DFT-PBE run on TaYO4 in P21 finished: volume = 12 Å³/atom [measured: TaYO4 (P2/c): volume = 12.25 Å³/atom (diffraction)]
PET-MAD-S 1.6 (machine-learned potential) run on c-BN finished: volume = 6 Å³/atom [measured: volume = 5.91 Å³/atom (diffraction)]
SevenNet-0 (machine-learned potential) run on fcc Au finished: volume = 18 Å³/atom [measured: volume = 16.88 Å³/atom (293 K, diffraction)]
DFT-PBEsol run on Al6YLa in P-6m2 finished: volume = 20 Å³/atom
DFT-PBEsol run on ordered AgBr0.75Cl0.25 in Pm-3m finished: volume = 22 Å³/atom
PBE+D3(BJ) run on SnVS2Se2 in Pm finished: volume = 21 Å³/atom
EAM (force field) run on CoCu2 in C2/m finished: volume = 12 Å³/atom
rigid-ion Morse (force field) run on SnGeSi6O16 in Immm finished: volume = 9 Å³/atom
DFT-PBEsol run on HfN in P63/mmc finished: volume = 11 Å³/atom [measured: HfN (Fm-3m): volume = 11.53 Å³/atom (diffraction)]
SevenNet-l3i5 (machine-learned potential) run on InCdAg in Fmmm finished: volume = 22 Å³/atom
DFT-PBEsol run on In2AlGa2As4Sb in Cm finished: volume = 26 Å³/atom
PET-OMat-S (machine-learned potential) run on AlScY2N4 in Cm finished: volume = 15 Å³/atom